Measurements on Mg(OH)2 (P-3m1) find a formation enthalpy of -924.8 kJ/mol, or -1.917 eV/atom (298.15 K, assessed experimental reference value). r²SCAN+rVV10 predicts that brucite magnesium dihydroxide in P3̄m1, No. 164 has a formation energy per atom of -1.91 eV atom⁻¹.